Q: What does HSE06 hybrid DFT give for a sheet of TiS2 (on the lattice of TiSe2)?
A: The calculated min. direct gap is 1.363 eV.

Q: What does DFT (PBEsol) give for a sheet of Cr2IBr5 (+1% biaxial strain in its plane) (remark: doubtful)?
A: The E_vac − E_CBM is 4.67 eV.

Q: What does DFT-LDA give for Sn3S2Se (I4/mmm, no. 139)?
A: The volume is 24.0 Å³/atom.

Q: What does DFT (PBE) give for Ti2IrPtSi4 (Pm, no. 6) (+1% [010] uniaxial strain)?
A: The maximum distance from Ti to its first-shell neighbors is 2.791 Å and the mean strain normal to the load axis is -0.321 %.

Q: What does rev-vdW-DF2 give for MoVS4 (P-6m2, no. 187) (P = 0.5 GPa)?
A: The lattice constant a is 3.159 Å, the length of lattice vector c is 11.98 Å, the theoretical density is 4.414 g cm⁻³, the mean nearest-neighbor separation is 2.377 Å, the minimum distance from Mo to its nearest neighbors is 2.405 Å and the maximum distance from Mo to its first-shell neighbors is 2.405 Å.

Q: What does DFT-LDA give for AlBN2 (P3m1, no. 156) (biaxially strained by +1% in the (0001) plane)?
A: The hole conductivity effective mass (directional harmonic mean) is 0.842 m0.

Q: What does PET-MAD-S 1.6 (machine-learned potential) give for VHfSi2 (P2_1/m, no. 11)?
A: The minimum optical phonon frequency ω_min at the Γ point (imaginary modes negative) is 131.3 cm^-1.

In experiments on SiO2 (P6222), the volume is 13.23 Å³/atom (diffraction).
Q: What does AM05 give for β-quartz SiO2?
A: The volume is 13.8 Å³/atom.

Q: What does DFT (PBEsol) give for KLaTe2 (R-3m, no. 166) (-2% [1-100] uniaxial strain)?
A: The εs is 13.1.

Q: What does PBE+D3(BJ) give for Al2B2N3As (R3m, no. 160) (P = 2 GPa)?
A: The DOS within ~0.2 eV of EF is 0.096 states/eV per atom.

Task: estimate the DFT (PBE) result for CaF2-type NiSi2.
Answer: bulk modulus 143 GPa

Q: What does SevenNet-0 (machine-learned potential) give for Hf3CoNiSi3 (Amm2)?
A: The GH is 45.98 GPa and the aggregate Young's modulus Y (VRH) is 126.6 GPa.

Q: What does DFT (PBE) give for a nanosheet of GeSe (uniaxial strain εyy = +0.8%, y in-plane and ⊥ shortest lattice vector)?
A: The strain-induced change in total energy is 0.381 meV atom⁻¹ and the 2D uniaxial stress σ (positive in tension) is 0.256 N/m.

Task: estimate the PET-MAD-S 1.6+D3(BJ) (machine-learned potential) result for PbZnTe2 (P-6m2, no. 187).
Answer: E_f -0.26 eV/atom

Q: What does DFT (PBE) give for SnSi2CGe2 (P3m1, no. 156)?
A: The E_f is 0.29 eV/atom.

Q: What does DFT (PBE) give for Sr2TiPbO6 (P4/mmm, no. 123)?
A: The minimum optical phonon frequency ω_min at the Γ point (imaginary modes negative) is -263.7 cm^-1.